Calculated properties

Crystal; Symmetry; Case; Functional; Remark; Result; experiment
Ca3Zn4Ge4; #71; -; r²SCAN; -; "modulus of rigidity (G) 44 GPa; tensile modulus 108 GPa"; -
Ti9SnO20; #12; -; r²SCAN; -; "density 4.54 g/cm^3; energy relative to competing phases 23 meV/atom; atomisation energy per atom 6.57 eV per atom"; -
CaNdAlO4; #107; -; r2SCAN+rVV10; -; formation enthalpy -3.55 eV per atom; -
CsZnAuSe2; #67; -; r²SCAN; -; incompressibility 23 GPa; -
CuGaSnSe4; #82; -; r²SCAN; -; "electronic contribution to the dielectric constant 9.01; minimum optical phonon frequency at q = 0 68 cm-1; maximum phonon frequency ω_max at Γ (with NAC) 254 cm-1; 1/ε_∞ − 1/ε_0 0.0249"; -
La3ZnN; #62; -; r2SCAN+rVV10; -; "modulus of rigidity (G) 28 GPa; tensile modulus 73 GPa"; -
Pd2Te3; R-3m; (0001) surface; r2SCAN+rVV10; -; specific surface energy 0.35 J m⁻²; -
Na2In2GeSe6; #9; -; r2SCAN+rVV10; -; total magnetic moment per atom 0.00 μ_B/atom; -
In2SeS2; #109; -; r2SCAN+rVV10; -; formation enthalpy -0.67 eV per atom; -
orthorhombic ZrMo2O8; -; -; r²SCAN; -; total magnetic moment per atom 0.00 μ_B/atom; -
Ag2CdSnSe3S; #8; -; r2SCAN+rVV10; -; total magnetic moment per atom 0.00 μ_B/atom; -
NaV2O4; #59; -; HSE06, on the structure from r2SCAN+U, of the electrons alone, at long wavelengths; -; "refractive index anisotropy (Δn) 0.982; refr. index 2.203"; -
Sr2Sb2O7; #74; -; HSE; -; total magnetic moment per atom 0.00 μ_B/atom; -
AgAl3As2Te2; #115; -; an optimally tuned hybrid with spin-orbit coupling; -; calculated bandgap 1.86 eV; -
ordered CdTe0.8S0.2(11-23) surface; #160; -; r2SCAN+rVV10; -; specific surface energy 0.43 J m⁻²; -
ThCd3; #194; -; r²SCAN; -; total magnetic moment per atom 0.00 μ_B/atom; -
Sc2Sn5; #59; -; r²SCAN; -; "density 6.71 g/cm^3; energy relative to competing phases 14 meV/atom; atomisation energy per atom 3.87 eV per atom; D(E_F) 0.39 per eV per atom"; -
CaMg2F6(11-22) surface; #162; -; r²SCAN; -; specific surface energy 0.72 J m⁻²; -
MgCd2Se3; #44; -; HISS; -; "calculated electronic band gap at the HISS level 2.56 eV; offset of the lowest direct gap above the band gap calculated with HISS 0.00 eV"; -
monoclinic SrAl2O4; -; temperature: 300; GGA-PBEsol; -; PBEsol phonon thermal conductivity in the c direction at 300 K from the Boltzmann transport equation 2.57 W/mK; -
Nb3Se4; #176; -; r2SCAN+D4; -; incompressibility 80 GPa; -
BaMgO2(10-10) surface; #152; -; r²SCAN; -; specific surface energy 1.05 J m⁻²; -
ZnSc2S4; Fd-3m; -; r²SCAN; -; "modulus of rigidity (G) 37 GPa; tensile modulus 97 GPa"; -
MgSb4Te7; #164; -; r2SCAN's bands fitted to HSE06's (with spin-orbit coupling); -; bandgap of the input band structure (HSE06 with SOC) 0.05 eV; -
Y2Fe2Si2B; C2/m; -; r2SCAN, for the best-conducting or the mean polarisation; above a zero of ε1 at 0.39 eV that is too damped to count; lowest plasmon energy for the electric field along the most conductive direction or averaged over directions 16.74 eV; -
GePN3; #4; temperature: 900; r²SCAN; -; "κ_L along the highest-κ direction at 900 K (r2SCAN, BTE) 16.75 W/mK; r2SCAN-BTE orientationally averaged lattice thermal conductivity at 900 K in the isotopically pure limit 15.11 W/mK; four-phonon scattering rate of heat-carrying phonons normalized to their total rate at 900 K (Boltzmann equation, r2SCAN functional) 10.4 %; phonon MFP at 50% of cumulative κ_L at 900 K from the Boltzmann transport equation with r2SCAN 77.6 nm; a-axis lattice thermal conductivity at 900 K (r2SCAN, phonon BTE) 14.54 W/mK; b-axis κ_l at T = 900 K obtained by solving the BTE with the r²SCAN functional 16.75 W/mK"; -
inverse spinel Mg2SnO4; #74; -; r2SCAN+rVV10; -; total magnetic moment per atom 0.00 μ_B/atom; -
Nd5CoTe2; Pbam; -; r2SCAN+DMFT at 600 K with a fixed double counting; -; relative resistivity variation (assumed scattering rate 1/τ → 0.1/τ) 86 %; -
BaLaPb; #139; -; the Boltzmann equation for a metal (on r2SCAN's electron-phonon coupling, with PBEsol's spin-orbit correction); -; "electron mean free path λ at 300 K (r2SCAN, with any SOC correction) 3.1 nm; ρ_ph(300 K) 285.95 μΩ cm; ρ(300 K) for 8 nm × 8 nm wire (r2SCAN, SOC-corrected where applicable) 238.1 μΩ cm; τ_Drude (300 K, r2SCAN, SOC-corrected where applicable) 6.2 fs; resistivity along the most resistive direction divided by that along the least resistive (r²SCAN, any spin-orbit correction included) 18.48; electrical resistivity due to phonon scattering at 300 K in the direction of highest conductivity (r²SCAN plus any spin-orbit coupling correction) 195.80 μΩ cm"; -
TiSn2O4; #135; -; HSE06 with spin-orbit coupling where it matters, averaged at 300 K, over all directions; -; average hole effective mass (HSE06) 1.34 m₀; -
2H-CdI2; -; -; r2SCAN+rVV10; -; mean atomic volume 35.9 A^3/atom; CdI2 (P3m1): volume 35.47 Å³/atom (diffraction)
Sc4GeSe2(023) surface; #63; -; r²SCAN; -; specific surface energy 0.87 J m⁻²; -